DFT results

With MACE-MPA-0 (machine-learned potential), we obtain for WMoN2 (No. 25) (-2.4% axial strain in the [001] direction) a cell volume per atom of 9.8 Å³/atom.

With PET-OMat-S (machine-learned potential), we obtain for tin(IV) oxide (SnO2) (No. 194) a cell volume per atom of 29.4 Å³/atom. In the lab, SnO2 (P42/mnm) shows a volume of 11.92 Å³/atom (diffraction).

With PET-MAD-S 1.6 (machine-learned potential), we obtain for CdHgZn2Te4 (No. 8) (+2% axial strain in the [010] direction) a cell volume per atom of 32.0 Å³/atom.

Calculations on CoCuSn2 (No. 58) with PBE yield a cell volume per atom of 18.0 Å³/atom.

Calculations on GaAl3O6 (R3) with PBEsol yield a cell volume per atom of 8.8 Å³/atom.

With PBEsol, we obtain for vacancy-ordered double perovskite cesium hexaiodoplatinate(IV) (+0.8% isotropic strain within the (111) plane) a cell volume per atom of 40.4 Å³/atom. In the lab, unstrained Cs2PtI6 (Fm-3m) shows a volume of 38.59 Å³/atom (diffraction).

Calculations on RuCoSnAl (No. 99) (-1% isotropic strain within the (001) plane) with CHGNet 0.3.0 (machine-learned potential) yield a cell volume per atom of 14.4 Å³/atom.

Calculations on cubic lanthanum aluminum oxide (-2% isotropic strain within the (001) plane) with optB86b-vdW yield a cell volume per atom of 10.6 Å³/atom. Measurements on unstrained LaAlO3 (Pm-3m) find a volume of 11.08 Å³/atom (diffraction).

With PBEsol, we obtain for ZrTiMo4N6 (No. 164) (+2.25% isotropic strain within the (0001) plane) a cell volume per atom of 10.4 Å³/atom.

Calculations on BaPbS2 (No. 166) (-1% axial strain in the [11-20] direction) with PBEsol yield a cell volume per atom of 28.8 Å³/atom.

Calculations on W4Se5Te3 (No. 156) with PET-OMAD-S+D3(BJ) (machine-learned potential) yield a cell volume per atom of 20.3 Å³/atom.

With PET-OMAD-S (machine-learned potential), we obtain for Ti6BSi2 (P-62m) (+2% biaxial strain in the (0001) plane) a cell volume per atom of 14.6 Å³/atom. When unstrained Ti6BSi2 (P-62m) is measured, the volume is 14.86 Å³/atom (diffraction).

Calculations on 1T-platinum(IV) selenide with r²SCAN+rVV10 (remark: doubtful: it relaxed to a cell whose proportions differ from the given one's by over 8%) yield a cell volume per atom of 21.3 Å³/atom. As measured, PtSe2 (P-3m1) has a volume of 20.18 Å³/atom (diffraction).

Calculations on CuPt-ordered In2PAs (No. 160) (-1.5% isotropic strain within the (10-10) plane) with PET-OMAD-S (machine-learned potential) yield a cell volume per atom of 26.3 Å³/atom.

Calculations on CoZnIrO4 (No. 91) with PBE+U yield a cell volume per atom of 11.5 Å³/atom.

Calculations on Cu2Ni3SbO8 (No. 166) with PBEsol yield a cell volume per atom of 10.3 Å³/atom.